First-principles data

Tm3Pd4Zn4 (Immm)
functional: DFT (PBE)
shear modulus: 20 GPa
Young's modulus: 56 GPa

Rb<sub>2</sub>KAu<sub>2</sub>Cl (P-3m1)
functional: r2SCAN meta-GGA
calculated band gap: 2.19 eV

LuBiO<sub>2</sub>Cl<sub>2</sub> (Amm2)
functional: r²SCAN+rVV10
net moment: 0.00 μB/atom

2H-CsNiF<sub>3</sub>
functional: r2SCAN meta-GGA
remark: the magnetic order is undecided
largest atomic moment: 1.70 μB
magnetisation: 0.27 T
lead of parallel spins over the best other order: 0.0 meV per magnetic atom
expt.: ordered moment = 2.26 μB (for Ni, neutron diffraction); CsNiF3 (phase not stated): saturation moment per atom = 0.12 μB (4.2 K, not the form ordering near 2.7 K)

Sr<sub>2</sub>Ac<sub>6</sub>O<sub>11</sub> (R-3m), compare: mixture
functional: DFT (PBE)
volume in PBE: 18.62 Å³ per atom
formation energy in PBE: -3.139 eV per atom

NiV<sub>2</sub>Se<sub>4</sub> (C2/m)
functional: DFT (PBE)
volume: 17.3 Å³/atom
expt.: volume = 17.41 Å³/atom (diffraction)

KVMoO6 (Cm)
functional: r²SCAN+rVV10
volume: 14.2 Å³/atom

GdFeO3-type LaTiO<sub>3</sub>
functional: r2SCAN meta-GGA
bulk modulus: 173 GPa

Li<sub>2</sub>MoO<sub>4</sub> (C2)
functional: r2SCAN meta-GGA
energy of formation: -2.29 eV/atom
expt.: Li2MoO4 (R-3): formation enthalpy = -1520 kJ/mol (298.15 K, National Bureau of Standards evaluation of thermochemical measurements)

Rb<sub>2</sub>CN<sub>2</sub> (C2/m)
functional: r²SCAN, fully quasi-harmonic
mean linear thermal expansion at 300 K in the full quasi-harmonic approximation by r2SCAN: 32.5 10⁻⁶/K

Cu<sub>2</sub>VO<sub>4</sub> (I4<sub>1</sub>/amd)
functional: r2SCAN meta-GGA
density: 5.13 g/cm³
energy above competing phases: -1 meV/atom
cohesive energy: 5.00 eV/atom

Y<sub>5</sub>Rh<sub>3</sub> (P6<sub>3</sub>/mcm)
functional: DFT (PBE)
density: 6.65 g/cm³
energy above competing phases: 32 meV/atom
cohesive energy: 5.45 eV/atom
states at Fermi level: 0.98 per eV per atom

K<sub>2</sub>CuTaSe<sub>4</sub> (P-42m)
functional: HSE06 hybrid DFT
calculated band gap: 2.99 eV

Li<sub>3</sub>Ni<sub>2</sub>SbO<sub>6</sub> (C2/m)
functional: r2SCAN meta-GGA
calculated band gap: 3.14 eV

PbFeU<sub>6</sub>O<sub>16</sub> (Immm)
functional: r²SCAN+U+rVV10
remark: the magnetic order is undecided
largest atomic moment: 3.62 μB
magnetisation: 0.45 T
size of the spin polarisation at Fermi level: 100 %
lead of parallel spins over the best other order: 2 meV per magnetic atom

LiCuTe (R-3m)
functional: HSE06 hybrid DFT
calculated band gap: 2.27 eV

Zr8Mo4O15(O2)(PO4)8 (P1)
functional: r²SCAN+U
calculated band gap: 3.36 eV

Cs<sub>3</sub>SbS<sub>3</sub> (P2<sub>1</sub>3)
functional: r²SCAN+rVV10
volume: 38.1 Å³/atom

Na3AlH6 (P21/c)
functional: DFT (PBE)
bulk modulus: 31 GPa

ZnMnN<sub>2</sub> (I-42d)
functional: r2SCAN meta-GGA
largest atomic moment: 2.59 μB
magnetisation: 0.78 T
size of the spin polarisation at Fermi level: 97 %
lead of parallel spins over the best other order: 21.8 meV per magnetic atom

ScHfSi (Pnma)
functional: DFT (PBE)
net moment: 0.00 μB/atom

K<sub>2</sub>Ag<sub>2</sub>SiTe<sub>4</sub> (P2/c)
functional: r²SCAN+rVV10
energy of formation: -0.56 eV/atom

Ca<sub>7</sub>UGe<sub>8</sub> (Cmm2)
functional: r2SCAN meta-GGA
density: 4.65 g/cm³
energy above competing phases: 22 meV/atom
cohesive energy: 3.88 eV/atom
states at Fermi level: 0.32 per eV per atom

Li2ScIn (P63/mmc)
functional: r2SCAN meta-GGA
density: 3.99 g/cm³
energy above competing phases: 71 meV/atom
cohesive energy: 2.66 eV/atom
states at Fermi level: 0.19 per eV per atom

CaBi<sub>2</sub>Cl<sub>2</sub> (P-3m1)
functional: r²SCAN+rVV10
volume: 32.1 Å³/atom

Rh<sub>6</sub>Pt<sub>3</sub>B (P-31m)
functional: r2SCAN meta-GGA
energy of formation: -0.07 eV/atom

Mo<sub>2</sub>O<sub>3</sub> (R-3c)
functional: r²SCAN+U
largest atomic moment: 1.70 μB
magnetisation: 0.00 T

IrIn<sub>4</sub> (Cmmm)
functional: r2SCAN meta-GGA
volume: 23.0 Å³/atom

RbAcS<sub>2</sub> (R-3m)
functional: G0W0 from r²SCAN, before the exciton
calculated band gap by G0W0, before the exciton: 4.49 eV

NiS (P4<sub>2</sub>/m)
functional: DFT (PBE)
volume: 14.7 Å³/atom
expt.: NiS (R3m): volume = 13.96 Å³/atom (diffraction)

Ag<sub>2</sub>HgSnSe<sub>4</sub> (I-4)
functional: r²SCAN+rVV10
energy of formation: -0.27 eV/atom

K3U4O13 (I4mm)
functional: r²SCAN+U
largest atomic moment: 0.88 μB
magnetisation: 0.00 T
lead of parallel spins over the best other order: -9 meV per magnetic atom